{"compound": "CdNa2S4Sn", "space_group": "I-4", "method": "vdW-DF3-opt1", "cell volume per atom [Å³ per atom]": 25.8}
{"compound": "Al4AsBi3", "space_group": "P-43m", "method": "r2SCAN", "remark": "without LO-TO splitting", "top zone-centre optical mode [cm⁻¹]": 337}
{"compound": "Ge3Si4Sn", "space_group": "Cm", "system": "-3% biaxial strain in the (001) plane", "method": "PBEsol", "cell volume per atom [Å³ per atom]": 22.3}
{"compound": "Cd2GeSiAsP3", "space_group": "P1", "method": "PET-OMAD-S (machine-learned potential)", "G_VRH [GPa]": 33.78, "Hill-averaged Young's modulus [GPa]": 87.78, "highest zone-center phonon frequency of the computed cell [cm⁻¹]": 452.6, "mixing enthalpy with respect to I-4 Cd2GeSiP4 and I-4 Cd2GeSiAs4 [meV atom⁻¹]": 1.918, "ν_VRH": 0.299, "polycrystalline longitudinal sound velocity [km/s]": 5.050}
{"compound": "Ir2PtRh", "space_group": "I-4m2", "method": "r2SCAN", "resistivity ρ at 300 K [μΩ·cm]": 8.4}
{"compound": "As4CdGe2Mg", "space_group": "I-4", "system": "at 1 GPa", "method": "r2SCAN", "remark": "without LO-TO splitting", "top zone-centre optical mode [cm⁻¹]": 301}
{"compound": "AlI4Na", "space_group": "I-4", "method": "r2SCAN", "remark": "doubtful", "electron effective mass [m0]": 0.47}
{"compound": "AsCsGe", "space_group": "P3m1", "method": "r²SCAN+D3(BJ)", "cell volume per atom [Å³ per atom]": 30.7}
{"compound": "Al4N3P", "space_group": "P-43m", "system": "at 16 GPa", "method": "r2SCAN", "remark": "doubtful: two programs disagree under PBEsol", "Tr(κL)/3 at 300 K [W m⁻¹ K⁻¹]": 106.2, "isotopically pure lattice thermal conductivity κ_pure at 300 K, averaged over x, y and z [W m⁻¹ K⁻¹]": 106.3}
{"compound": "Sc2InAlN4", "space_group": "P2/m", "system": "+1.2% uniaxial strain along [100]", "method": "DD-RSH-CAM", "theoretical band gap Eg [eV]": 2.85}
{"compound": "AlCuMg", "space_group": "Imma", "method": "EAM (force field)", "cell volume per atom [Å³ per atom]": 16.8}
{"compound": "wurtzite GaP", "system": "+1.5% biaxial strain in the (10-10) plane, other dimensions held", "method": "HSE06", "theoretical direct band gap [eV]": 2.115, "lab value": "GaP (P63mc): band gap = 2.19 eV (nanostructure, film, 10 K, photoluminescence excitation)"}